DFT results

Crystal & Space group & Case & Method & Calculated band-gap energy [eV] & experiment \\
\hline
Sc2O3 & R-3c & - & HSE & 6.06 & Sc2O3 (cubic, Ia-3): band gap 6.0 eV \\
Ge$_2$Se$_3$Sn & P3m1 & - & LDA & 0.24 & - \\
zirconium titanate & I-4m2 & - & GW (G0W0@PBE) & 3.74 & ZrTiO4 (alloy, Pbcn): band gap 3.65 eV (diffuse reflectance at room temperature) \\
Al3NPAs & P3m1 & -2.4% biaxial strain in the (0001) plane & HSE & 0.00 & - \\